First-principles data

At the revPBE+D3 level, α-tellurium dioxide (space group P4_12_12) shows a static k value of 26. Experimentally, it has a static permittivity of 23.4 (single crystal, 298 K).
At the revPBE level, rocksalt cesium fluoride (space group Fm-3m) shows a static k value of 15. Experimentally, it has a static permittivity of 8.08 (293 K).
According to PBE+D3, K2CrO4 (space group Pnma) has a static k value of 8. Experimentally, it has a static permittivity of 7.3 (298 K, at 60 MHz).
At the r²SCAN0 level, 6H-perovskite Ba3ZnSb2O9 shows a static k value of 18. Experiment gives it a static permittivity of 13 (ceramic, at 7.7 GHz).
According to DFT-LDA, chalcopyrite CuGaS2 (space group I-42d) has a static k value of 11. Experimentally, it has a static permittivity of 7.6.
At the revPBE+D3 level, euclase (BeAlSiO4(OH)) shows a static k value of 7. Experiment gives BeAlSiO4(OH) (P21/c) a static permittivity of 6.64 (a mean over directions, by parallel-plate capacitance, on a single crystal).
According to RPBE, strontium aluminum niobate (space group Fm-3m) has a static k value of 35. As measured, it has a static permittivity of 31 (ceramic, microwave frequency).
According to r²SCAN+rVV10, antimonselite (antimony triselenide) has a static k value of 73. Experimentally, it has a static permittivity of 110 (298 K, approximate, 10-16.5 GHz).
At the PBE0 level, BaGa2Ge2O8 (space group P21/c) shows a static k value of 7. Experiment gives BaGa2Ge2O8 (P21/c) a static permittivity of 7 (P21/a, ceramic, at ~13 GHz, 98% dense).
At the HSE06+D3 level, wurtzite cadmium sulphide (space group P6_3mc) shows a static k value of 8. When it is measured, the static permittivity is 9.12.
According to revPBE, BaLa2ZnO5 (space group I4/mcm) has a static k value of 50. Experimentally, it has a static permittivity of 20.3 (ceramic, at microwave frequency).
At the DFT (PBE) level, Mn4Nb2O9 (space group P-3c1) shows a static k value of 26. Measurements on it find a static permittivity of 16 (at microwave frequency).